{"formula": "CrLa2O6", "sg": "C2/c", "xc": "hybrid DFT (HSE06)", "electronic part of the relative permittivity (εel)": 4.11, "min ω_opt(Γ) [cm-1]": 76, "maximum zone-center phonon frequency with LO-TO splitting [cm-1]": 1026}
{"formula": "scheelite-type BaWO4", "sg": "I41/a", "xc": "B3LYP", "electronic part of the relative permittivity (εel)": 3.07, "min ω_opt(Γ) [cm-1]": 67, "maximum zone-center phonon frequency with LO-TO splitting [cm-1]": 937}
{"formula": "wolframite InTaO4", "sg": "P2/c", "xc": "hybrid DFT (HSE06)", "electronic part of the relative permittivity (εel)": 4.24, "min ω_opt(Γ) [cm-1]": 109, "maximum zone-center phonon frequency with LO-TO splitting [cm-1]": 831}
{"formula": "scheelite-type calcium molybdate", "sg": "I41/a", "xc": "DFT (r2SCAN)", "electronic part of the relative permittivity (εel)": 3.75, "min ω_opt(Γ) [cm-1]": 113, "maximum zone-center phonon frequency with LO-TO splitting [cm-1]": 916}
{"formula": "orthorhombic bismuth metasilicate", "sg": "Cmc21", "xc": "DFT (r2SCAN)", "electronic part of the relative permittivity (εel)": 4.56, "min ω_opt(Γ) [cm-1]": 54, "maximum zone-center phonon frequency with LO-TO splitting [cm-1]": 1076}
{"formula": "CdFIO3", "sg": "P212121", "xc": "hybrid DFT (HSE06)", "electronic part of the relative permittivity (εel)": 3.34, "min ω_opt(Γ) [cm-1]": 55, "maximum zone-center phonon frequency with LO-TO splitting [cm-1]": 838}
{"formula": "M-type holmium tantalate", "xc": "DFT (r2SCAN)", "electronic part of the relative permittivity (εel)": 4.32, "min ω_opt(Γ) [cm-1]": 107, "maximum zone-center phonon frequency with LO-TO splitting [cm-1]": 829}
{"formula": "O4WZn2", "sg": "C2/c", "xc": "r2SCAN+U", "electronic part of the relative permittivity (εel)": 6.33, "min ω_opt(Γ) [cm-1]": 72, "maximum zone-center phonon frequency with LO-TO splitting [cm-1]": 878}
{"formula": "alpha-Hg2MoO4", "sg": "C2/c", "xc": "DFT (r2SCAN)", "electronic part of the relative permittivity (εel)": 6.17}
{"formula": "O12Sc6W", "sg": "R-3", "xc": "hybrid DFT (HSE06)", "electronic part of the relative permittivity (εel)": 4.40, "min ω_opt(Γ) [cm-1]": 135, "maximum zone-center phonon frequency with LO-TO splitting [cm-1]": 859}
{"formula": "monoclinic lanthanum oxyorthosilicate", "xc": "hybrid DFT (HSE06)", "electronic part of the relative permittivity (εel)": 3.43, "min ω_opt(Γ) [cm-1]": 88, "maximum zone-center phonon frequency with LO-TO splitting [cm-1]": 1043}
{"formula": "O8SbTlV2", "sg": "Pnma", "xc": "hybrid DFT (HSE06)", "electronic part of the relative permittivity (εel)": 3.58, "min ω_opt(Γ) [cm-1]": 28, "maximum zone-center phonon frequency with LO-TO splitting [cm-1]": 1089}
{"formula": "CoDy3O6", "sg": "Cmc21", "xc": "HSE06, on the structure from r2SCAN", "electronic part of the relative permittivity (εel)": 4.15}
{"formula": "F6In2Si", "sg": "Fm-3m", "xc": "PBE0", "electronic part of the relative permittivity (εel)": 2.60, "min ω_opt(Γ) [cm-1]": 24, "maximum zone-center phonon frequency with LO-TO splitting [cm-1]": 765}
{"formula": "wolframite-type scandium tantalate", "xc": "DFT (r2SCAN)", "electronic part of the relative permittivity (εel)": 4.67, "min ω_opt(Γ) [cm-1]": 115, "maximum zone-center phonon frequency with LO-TO splitting [cm-1]": 832}
{"formula": "MgSnO3", "sg": "R3c", "xc": "DFT (r2SCAN)", "electronic part of the relative permittivity (εel)": 3.74, "min ω_opt(Γ) [cm-1]": 195, "maximum zone-center phonon frequency with LO-TO splitting [cm-1]": 728}
{"formula": "zircon-type LuVO4", "sg": "I41/amd", "xc": "hybrid DFT (HSE06)", "electronic part of the relative permittivity (εel)": 3.83, "min ω_opt(Γ) [cm-1]": 105, "maximum zone-center phonon frequency with LO-TO splitting [cm-1]": 995}
{"formula": "MnWO4", "sg": "P2/c", "xc": "HSE06, on the structure from r2SCAN+U", "electronic part of the relative permittivity (εel)": 4.71, "experiment": "electronic permittivity 5.59 (monoclinic wolframite-type, single crystal, along a, 10 K, polarized infrared reflectivity)"}
{"formula": "olivine-type cadmium orthogermanate", "xc": "HSEsol", "electronic part of the relative permittivity (εel)": 3.61, "min ω_opt(Γ) [cm-1]": 35, "maximum zone-center phonon frequency with LO-TO splitting [cm-1]": 827}
{"formula": "AlCOSc", "sg": "P63mc", "xc": "DFT (r2SCAN)", "electronic part of the relative permittivity (εel)": 7.02, "min ω_opt(Γ) [cm-1]": 128, "maximum zone-center phonon frequency with LO-TO splitting [cm-1]": 829}
{"formula": "hafnium germanate", "sg": "I41/a", "xc": "DFT (r2SCAN)", "electronic part of the relative permittivity (εel)": 4.34, "min ω_opt(Γ) [cm-1]": 144, "maximum zone-center phonon frequency with LO-TO splitting [cm-1]": 830}
{"formula": "monoclinic HfO2", "sg": "P21/c", "xc": "DFT (r2SCAN)", "electronic part of the relative permittivity (εel)": 4.54, "min ω_opt(Γ) [cm-1]": 112, "maximum zone-center phonon frequency with LO-TO splitting [cm-1]": 804, "experiment": "HfO2 (phase not stated): electronic permittivity 4 (refractive index squared)"}
{"formula": "rock-salt ZnO", "sg": "Fm-3m", "xc": "DFT (r2SCAN)", "electronic part of the relative permittivity (εel)": 4.76, "min ω_opt(Γ) [cm-1]": 240, "maximum zone-center phonon frequency with LO-TO splitting [cm-1]": 544, "experiment": "ZnO (P63mc): electronic permittivity 3.7 (optical frequencies)"}
{"formula": "Ca7MgO48Pt24", "sg": "Cmmm", "xc": "DFT (r2SCAN)", "electronic part of the relative permittivity (εel)": 10.89, "min ω_opt(Γ) [cm-1]": 61, "maximum zone-center phonon frequency with LO-TO splitting [cm-1]": 728}